Computed values

Crystal, Symmetry, Theory, Remark, Result, measured
perovskite InCrO3, -, r2SCAN+U, -, largest local moment 2.41 Bohr magnetons; magnetic polarization J 0.00 T; FM stabilisation energy against the most favourable competing order -16.6 meV per magnetic atom, "ordered moment 2.5 μB (for Cr, 1.5 K, neutron powder diffraction)"
CuMgV2O6, P21/c, r2SCAN+U, the magnetic order is undecided, largest local moment 0.80 Bohr magnetons; magnetic polarization J 0.11 T; FM stabilisation energy against the most favourable competing order 1 meV per magnetic atom, -
CoSc2VN4, P21/c, r²SCAN, -, largest local moment 1.22 Bohr magnetons; magnetic polarization J 0.00 T; magnitude of the spin polarisation of the Fermi-level density of states 0.00 %; FM stabilisation energy against the most favourable competing order -11 meV per magnetic atom, -
Y4Co19Ir, Cmmm, r²SCAN, -, largest local moment 1.90 Bohr magnetons; magnetic polarization J 1.08 T; magnitude of the spin polarisation of the Fermi-level density of states 63 %; FM stabilisation energy against the most favourable competing order 51 meV per magnetic atom, -
Mg2IrO4, C2/m, r²SCAN, -, largest local moment 0.28 Bohr magnetons; magnetic polarization J 0.00 T; magnitude of the spin polarisation of the Fermi-level density of states 0.00 %; FM stabilisation energy against the most favourable competing order -15.1 meV per magnetic atom, -
Al3CrO6, R32, r2SCAN+U, -, largest local moment 2.40 Bohr magnetons; magnetic polarization J 0.00 T; FM stabilisation energy against the most favourable competing order -93 meV per magnetic atom, -
SrLa2MnO6, P21/c, r2SCAN+U, -, largest local moment 2.65 Bohr magnetons; magnetic polarization J 0.00 T; FM stabilisation energy against the most favourable competing order -1 meV per magnetic atom, -
Co2SbO6, P-31m, r²SCAN, -, largest local moment 0.30 Bohr magnetons; magnetic polarization J 0.14 T; magnitude of the spin polarisation of the Fermi-level density of states 100 %; FM stabilisation energy against the most favourable competing order 10 meV per magnetic atom, -